When hexagonal Ba1 Ca2 Fe6 O12 (#174) is calculated with PBE+U, the maximum spin magnetic moment on a single atom is 4.260 μ_B. When rhombohedral Mn2 O8 Sr3 (#166) (cell parameters taken from Ba3Mn2O8) is calculated with DFT (PBEsol), the maximum spin magnetic moment on a single atom is 1.600 μ_B. When monoclinic Fe1 Mg1 Mo2 O8 (#12) is calculated with r2SCAN meta-GGA, the maximum spin magnetic moment on a single atom is 3.670 μ_B. When orthorhombic Co1 Ge1 Zr1 (#62) is calculated with DFT (PBE), the maximum spin magnetic moment on a single atom is 0.000 μ_B. We ran PW91 on orthorhombic Fe1 Na2 O3 (#36) ((001) in-plane biaxial strain of +1%) and found that its maximum spin magnetic moment on a single atom is 2.654 μ_B. When Mg4CrZn9 (C2/m) is calculated with DFT (PBE), the maximum spin magnetic moment on a single atom is 2.440 μ_B. When monoclinic O17 Rb3 Ti7 V1 (#8) is calculated with PBE+U, the maximum spin magnetic moment on a single atom is 1.850 μ_B. Measurements on Ba1 Mn1 Sb2 (I4/mmm) find an ordered moment of 3.95 μB (for Mn, at 4 K, by neutron diffraction, on a single crystal). When tetragonal Ba1 Mn1 Sb2 (#139) (+0.75% [110] uniaxial strain) is calculated with DFT (PBEsol), the maximum spin magnetic moment on a single atom is 3.626 μ_B, the strain energy per atom is 0.369 meV atom⁻¹ and the σ (uniaxial, tension positive) is 0.558 GPa.